Task: estimate the DFT-HSE06 result for ScCr(BO3)2 (R-3, no. 148).
Answer: calculated VBM–CBM gap 4.59 eV

Q: What does DFT-HSE06 give for CaGaP (Pnma, no. 62)?
A: The calculated VBM–CBM gap is 0.00 eV.

Q: What does DFT-HSE06 give for Bi2SeS2 (R3m, no. 160)?
A: The calculated VBM–CBM gap is 1.07 eV.

Q: What does DFT-HSE06 give for NaSbS2 (C2/m)?
A: The calculated VBM–CBM gap is 0.77 eV.
As measured, NaSbS2 (C2/c) has an optical gap of 1.73 eV (at room temperature, by diffuse reflectance, on a powder).

Q: What does r2SCAN+rVV10 give for AgCd2AlS4 (I-42m)?
A: The calculated VBM–CBM gap is 1.79 eV.

Task: estimate the DFT-HSE06 result for KNa2GdBr6 (R3, no. 146).
Answer: calculated VBM–CBM gap 5.55 eV

Task: estimate the HSE06+D3 result for SrUO2(SeO3)2 (P-1).
Answer: calculated VBM–CBM gap 3.88 eV

Task: estimate the r2SCAN+rVV10 result for KGaTe2 (I-42d, no. 122).
Answer: calculated VBM–CBM gap 1.74 eV

Q: What does DFT-HSE06 give for Sc3InS6 (I4_1/amd, no. 141)?
A: The calculated VBM–CBM gap is 1.86 eV.

Q: What does DFT-HSE06 give for Ta2Pd3Se8 (Pbam, no. 55)?
A: The calculated VBM–CBM gap is 1.15 eV.

Q: What does GW (G₀W₀@r2SCAN) give for V2O5 (vanadium pentoxide) (Pnma, no. 62)?
A: The calculated VBM–CBM gap is 3.70 eV.
Measurements on V2O5 (Pmmn) find a band gap of 2.23 eV.

Q: What does DFT-HSE06 give for ordered PbTe0.5Se0.5 (R-3m, no. 166)?
A: The calculated VBM–CBM gap is 1.00 eV.
Experiment gives PbTe0.5Se0.5 (alloy, Fm-3m) a band gap of 0.3 eV (300 K, optical gap).